{"formula": "SbVAs2F2", "sg": "P-6m2", "case": "-3% biaxial strain in the (0001) plane", "xc": "vdW-DF-cx", "calculated band-gap energy [eV]": 0.00}
{"formula": "BaSrRu2O6", "sg": "Imm2", "xc": "PBE", "D(E) averaged from about 0.2 eV below to about 0.2 eV above EF [states/eV per atom]": 0.349, "spin polarization around the Fermi energy [%]": -43.65, "largest local spin magnetic moment μ_spin [μB]": 1.030}
{"formula": "Hf3V5N8", "sg": "Pmm2", "xc": "WC", "remark": "doubtful: it includes the strain energy of another functional's geometry", "formation energy per atom [eV/atom]": -1.66}
{"formula": "CdAl2HfO6", "sg": "P-3m1", "case": "+1.5% biaxial strain in the (0001) plane", "xc": "PBE", "a-axis length [Å]": 3.456, "c lattice constant [Å]": 11.29, "ρ [g/cm³]": 6.266, "mean nearest-neighbor separation [Å]": 1.924, "minimum first-shell coordination distance d_min of Hf [Å]": 2.144, "maximum first-shell bond length around hafnium [Å]": 2.311}
{"formula": "Ge4Ni2PdPt", "sg": "Pm", "case": "-1% axial strain in the [001] direction", "xc": "PBE", "cell volume per atom [Å³/atom]": 15.3}
{"formula": "Na3Sb", "sg": "P6_3/mmc", "case": "constrained to the Na3As lattice", "measured": "Na3Sb (hexagonal, Na3As type, P63/mmc): band gap = 1.1 eV (n-type)", "xc": "MS2", "calculated band-gap energy [eV]": 1.33}
{"formula": "AsIn4NP2", "sg": "R3m", "xc": "GFN1-xTB (tight binding)", "cell volume per atom [Å³/atom]": 24.4}
{"formula": "O6PbSrTi2", "sg": "I4mm", "case": "constrained to the BaSrTi2O6 lattice", "xc": "PBEsol", "remark": "doubtful", "reciprocal of the direction-averaged inverse hole effective mass [m0]": 1.043}
{"formula": "GeHfO8SiZr", "sg": "I-4m2", "case": "+3% strain along [110], no Poisson relaxation", "xc": "PBE", "mean nearest-neighbor separation [Å]": 1.790, "minimum first-shell coordination distance d_min of O [Å]": 1.658, "maximum first-shell bond length around oxygen [Å]": 1.766}
{"formula": "O3SiZn", "sg": "Imm2", "case": "initial space group Imm2", "xc": "r2SCAN", "reciprocal of the direction-averaged inverse hole effective mass [m0]": 1.050}
{"formula": "ordered CdTe0.75Se0.25", "sg": "P-43m", "case": "ε_biax = +1% in the (111) plane, all other strains zero", "xc": "PBE", "mean nearest-neighbor separation [Å]": 2.790, "minimum first-shell coordination distance d_min of Se [Å]": 2.740, "maximum first-shell bond length around selenium [Å]": 2.746}
{"formula": "Ta2O5", "sg": "I4/mmm", "measured": "Ta2O5 (Amm2): band gap = 4.0 eV (powder, diffuse reflectance)", "xc": "TPSS", "calculated direct band gap [eV]": 1.736}